We ran r2SCAN+D3(BJ) on C3H6NSb [C2/c] (at 1 GPa) and found that its V/N is 10.8 Å³ per atom. Experimentally, C3H6NSb (C2/c) at ambient pressure has a volume of 12.48 Å³/atom (173 K, diffraction).
We ran hybrid DFT (HSE06) on monoclinic gold cadmium aluminum telluride (AuCdAlTe3) [Cm] and found that its V/N is 31.7 Å³ per atom.
When tetragonal Dy2SbO2 [I4/mmm] is calculated with DFT (PBEsol), the V/N is 19.0 Å³ per atom.
When Ta9Ir [C2/m] is calculated with PET-OMat-S (machine-learned potential), the V/N is 17.8 Å³ per atom.
We ran DFT (r2SCAN) on Pd2CuGe [Fm-3m] and found that its V/N is 13.9 Å³ per atom.
When Sc3Cu4Si4 [Immm] is calculated with GAM, the V/N is 14.4 Å³ per atom.
We ran DFT (r2SCAN) on TaW4 [I4/m] and found that its V/N is 16.2 Å³ per atom.
We ran SevenNet-l3i5 (machine-learned potential) on monoclinic lanthanum tantalum niobium oxide (La2TaNbO8) [C2] and found that its V/N is 14.2 Å³ per atom.